DFT results

| formula | space group | system | experiment | method | remark | calculated band gap [eV] |
|---|---|---|---|---|---|---|
| orthorhombic ordered SnSe0.5S0.5 | Pmc2_1 | 1:1 superlattice | - | rev-vdW-DF2 | - | 0.62 |
| SnZnTe2 | - | two-dimensional crystal, double layer, interlayer rotation 180°, Te–Te eclipsed across the interface | - | PBEsol+D3(BJ) | - | 0.36 |
| trigonal NbWSeSTe2 | P3m1 | 2:2 superlattice | - | LDA | - | 0.00 |
| Mg2ZnCdO4 | P-4m2 | 1 + 1 superlattice | - | PBEsol | - | 1.31 |
| hexagonal WS2 | P6_3/mmc | - | band gap = 1.4 eV (indirect, bulk) | PBE+D3(BJ) | - | 0.88 |
| Cu2InGaO4 | P-3m1 | 1 + 1 superlattice | - | HSE06 | - | 1.68 |
| rhombohedral NaLiNb2O6 | R3 | 1:1 superlattice | - | GW (G0W0@PBE) | - | 4.78 |
| PbFCl-type BaFBr | - | - | band gap = 8.3 eV (excitation spectrum threshold) | PBEsol | - | 4.69 |
| monoclinic Si3CSn2 | Cm | - | - | WC | - | 0.00 |
| orthorhombic AgAlSeS | I2_12_12_1 | 1:1 superlattice | - | HSE06@PBE | - | 2.67 |
| MoSe2 | - | two-dimensional crystal | - | PBEsol | - | 1.57 |
| Sb2Se3 | - | two-dimensional crystal | - | PBE0@PBE | - | 1.60 |
| In2GaAlAs2P2 | Pmm2 | 2 + 2 superlattice | - | HSE06@PBE | - | 1.22 |
| tetragonal Pb2Sn2Se2TeS | P4/mmm | 2:2 superlattice | - | PW91 | doubtful: the gap is so narrow that the bands may be crossed or inverted | 0.12 |
| CoPd | R-3m | 2 + 2 superlattice | Pd0.5Co0.5 (alloy): band gap = 0 eV (metallic, no gap) | PBE | - | 0.00 |
| orthorhombic Hf3Ta3Ti2 | Pmmm | 1:1 superlattice | - | RPBE | - | 0.00 |
| Sb2Se2Te | - | two-dimensional crystal, double layer, interlayer rotation 180°, Se–Se eclipsed across the interface | - | r2SCAN+D3(BJ) | - | 0.91 |
| trigonal ordered In0.5Al0.5N | P3m1 | - | In0.5Al0.5N (alloy, wurtzite, P63mc): optical gap = 2.56 eV (film, sputtered on sapphire, degenerate n-type 10^20-10^21 cm-3, Burstein-Moss shifted) | HSE06@PBE | - | 1.93 |
| trigonal ordered MoSe1.5Te0.5 | P3m1 | - | MoSe1.5Te0.5 (alloy, P63/mmc): optical gap = 1.42 eV (1 layer, photoluminescence peak) | HSE06@PBE | - | 1.00 |
| K2AgAs | Cmcm | - | - | PBE | - | 1.07 |
| cubic ordered SrTe0.25Se0.75 | Pm-3m | - | - | revTPSS | - | 2.14 |
| YInCl2 | - | two-dimensional crystal, double layer, interlayer rotation 180°, Cl–Cl eclipsed across the interface | - | LDA | - | 0.00 |
| orthorhombic AgCu2Sn | Pmm2 | - | - | r²SCAN | - | 0.00 |
| rutile GeO2 | P4_2/mnm | - | band gap = 4.68 eV (rutile) | WC | - | 1.13 |
| ZrSeTe | - | sheet, two layers, turned 180°, Te over Zr | - | PBE | doubtful: the smearing may have much effect on the result | 0.19 |
| monoclinic Co2AgCuSn4 | P2/m | - | - | PBEsol | - | 0.00 |
| trigonal TiSeS | P-3m1 | 4:4 superlattice | - | PBE+D3(BJ) | - | 0.00 |
| TaS2 | - | two-dimensional crystal, bilayer, 0° twist, S at the hollow site | - | LDA | - | 0.00 |
| ZrS2 | - | two-dimensional crystal, parallel bilayer, S-on-Zr stacking | - | LDA | - | 0.76 |
| zinc-blende SiGe | F-43m | 1 + 1 superlattice | Si0.5Ge0.5 (alloy, amorphous): optical gap = 1.43 eV (film, hydrogenated a-Si,Ge:H, about 50 at.% Ge, magnetron sputtered, Tauc plot) | PW91 | - | 0.65 |
| rock salt MgSe | Fm-3m | - | MgSe (zinc blende, F-43m): band gap = 4.05 eV (300 K) | PBEsol | - | 1.77 |
| cubic antiperovskite Sr3GeO | Pm-3m | - | - | PBE | - | 0.00 |